Simulation summary

CoBe3 in Immm by r2SCAN meta-GGA => crystal density 4.40 g/cm3, signed distance to the hull of all other phases (positive above) -43 meV per atom, cohesive energy 4.26 eV per atom, total density of states (TDOS) at E_F 0.17 per eV per atom
UAs2 in P4/nmm by r2SCAN+rVV10 => crystal density 9.95 g/cm3, signed distance to the hull of all other phases (positive above) -60 meV per atom, cohesive energy 4.92 eV per atom, total density of states (TDOS) at E_F 0.47 per eV per atom
YGaI in P-3m1 by r2SCAN+rVV10 => crystal density 5.51 g/cm3, signed distance to the hull of all other phases (positive above) -69 meV per atom, cohesive energy 4.16 eV per atom, total density of states (TDOS) at E_F 0.20 per eV per atom
CaTi3N4 in Pm-3m by r2SCAN+rVV10 => crystal density 4.81 g/cm3, signed distance to the hull of all other phases (positive above) 225 meV per atom, cohesive energy 6.15 eV per atom, total density of states (TDOS) at E_F 0.29 per eV per atom
Cu7Ag2 in I4/mmm by DFT-LDA => crystal density 10.09 g/cm3, signed distance to the hull of all other phases (positive above) 50 meV per atom, total density of states (TDOS) at E_F 0.29 per eV per atom
Ga4GeSb2Se in I-42m by r2SCAN+rVV10 => crystal density 5.39 g/cm3, signed distance to the hull of all other phases (positive above) 27 meV per atom, cohesive energy 3.31 eV per atom
Dy5BS4 in I4/m by r2SCAN meta-GGA => crystal density 7.62 g/cm3, signed distance to the hull of all other phases (positive above) 7 meV per atom, total density of states (TDOS) at E_F 0.26 per eV per atom
tetragonal Ru2Si3 in P-4c2 by r2SCAN+rVV10 => crystal density 6.96 g/cm3, signed distance to the hull of all other phases (positive above) 27 meV per atom, cohesive energy 6.17 eV per atom [experiment: density = 6.96 g/cm³ (tetragonal, 300 K)]
Li3Mg2SbO6 in C2/m by r2SCAN+rVV10 => crystal density 4.24 g/cm3, signed distance to the hull of all other phases (positive above) 10 meV per atom, cohesive energy 4.77 eV per atom
KZnP in P6_3/mmc by r2SCAN+rVV10 => crystal density 3.16 g/cm3, signed distance to the hull of all other phases (positive above) -103 meV per atom, cohesive energy 2.64 eV per atom
Zn3BeTe4 in I-42m by r2SCAN+rVV10 => crystal density 5.59 g/cm3, signed distance to the hull of all other phases (positive above) 6 meV per atom, cohesive energy 2.88 eV per atom
Ga2Si2O7 in C2/c by r2SCAN+rVV10 => crystal density 4.26 g/cm3, signed distance to the hull of all other phases (positive above) 23 meV per atom, cohesive energy 5.86 eV per atom
NbFeSi2 in Pbam by r2SCAN meta-GGA => crystal density 6.49 g/cm3, signed distance to the hull of all other phases (positive above) 31 meV per atom, cohesive energy 5.59 eV per atom, total density of states (TDOS) at E_F 0.50 per eV per atom
monoclinic KErW2O8 by r2SCAN meta-GGA => crystal density 7.51 g/cm3
Sc4TeS2 in Cmcm by r2SCAN+rVV10 => crystal density 4.37 g/cm3, signed distance to the hull of all other phases (positive above) 26 meV per atom, cohesive energy 5.26 eV per atom, total density of states (TDOS) at E_F 0.58 per eV per atom
Cd8Zn8OSe8S7 in P1, nonmagnetic calculation by r2SCAN meta-GGA => crystal density 5.12 g/cm3, cohesive energy 2.78 eV per atom
Ag7In6 in R-3m by r2SCAN meta-GGA => crystal density 8.92 g/cm3, signed distance to the hull of all other phases (positive above) 47 meV per atom, cohesive energy 2.67 eV per atom, total density of states (TDOS) at E_F 0.33 per eV per atom
Fe15Ge8O36 in P-1 by r2SCAN+U => crystal density 5.00 g/cm3, signed distance to the hull of all other phases (positive above) 19 meV per atom
Ho3Te2Se2 in C2/m by r2SCAN+rVV10 => crystal density 7.57 g/cm3, signed distance to the hull of all other phases (positive above) 7 meV per atom, total density of states (TDOS) at E_F 0.26 per eV per atom
NiFe2O4 in P4122 by r2SCAN+U => crystal density 5.34 g/cm3 [experiment: NiFe2O4 (Fd-3m): density = 5.38 g/cm³ (theoretical (fully dense) density)]
CsYZnSe3 in Cmcm by r2SCAN+rVV10 => crystal density 4.90 g/cm3, signed distance to the hull of all other phases (positive above) -27 meV per atom, cohesive energy 4.15 eV per atom [experiment: density = 4.864 g/cm³ (orthorhombic, 153 K, calculated from lattice parameters, X-ray)]
ZrTi2O in Cmmm by r2SCAN meta-GGA => crystal density 5.69 g/cm3, signed distance to the hull of all other phases (positive above) -30 meV per atom, cohesive energy 6.02 eV per atom, total density of states (TDOS) at E_F 0.58 per eV per atom
alpha-Ga2O3 by r2SCAN meta-GGA => crystal density 6.46 g/cm3, signed distance to the hull of all other phases (positive above) 18 meV per atom, cohesive energy 4.91 eV per atom [experiment: density = 6480 kg/m³ (α); Ga2O3 (C2/m): cohesive energy = 4.94 eV per atom (heats of formation)]
B1 MgS by r2SCAN+rVV10 => crystal density 2.68 g/cm3, signed distance to the hull of all other phases (positive above) -846 meV per atom, cohesive energy 4.15 eV per atom [experiment: density = 2.68 g/cm³ (cubic, 298 K), cohesive energy = 4.04 eV per atom (with the zero-point energy taken out)]
CuCd2AlSe4 in I-42m by r2SCAN+rVV10 => crystal density 5.31 g/cm3, signed distance to the hull of all other phases (positive above) 13 meV per atom, cohesive energy 3.38 eV per atom
CuZn2AlSe4 in I-42m by r2SCAN meta-GGA => crystal density 5.03 g/cm3, signed distance to the hull of all other phases (positive above) 0 meV per atom, cohesive energy 3.37 eV per atom
Ca4Hg3Sb in Im-3m by r2SCAN meta-GGA => crystal density 6.77 g/cm3, signed distance to the hull of all other phases (positive above) 32 meV per atom, cohesive energy 2.28 eV per atom, total density of states (TDOS) at E_F 0.76 per eV per atom
TaSn in Immm by r2SCAN meta-GGA => crystal density 12.37 g/cm3, signed distance to the hull of all other phases (positive above) 305 meV per atom, cohesive energy 5.36 eV per atom, total density of states (TDOS) at E_F 0.47 per eV per atom
Pd7Sn4 in P3121 by r2SCAN meta-GGA => crystal density 10.58 g/cm3, signed distance to the hull of all other phases (positive above) 16 meV per atom, cohesive energy 4.30 eV per atom, total density of states (TDOS) at E_F 0.38 per eV per atom
NiZr12Sn3O32 in I-42m, nonmagnetic calculation by r2SCAN meta-GGA => crystal density 6.25 g/cm3, cohesive energy 6.73 eV per atom
LaNi2Ga3 in P6/mmm by r2SCAN meta-GGA => crystal density 7.83 g/cm3, signed distance to the hull of all other phases (positive above) 44 meV per atom, cohesive energy 4.19 eV per atom, total density of states (TDOS) at E_F 0.54 per eV per atom
BiGa15Te8Se32 in I-4 by r2SCAN meta-GGA => crystal density 5.21 g/cm3, signed distance to the hull of all other phases (positive above) 19 meV per atom, cohesive energy 3.05 eV per atom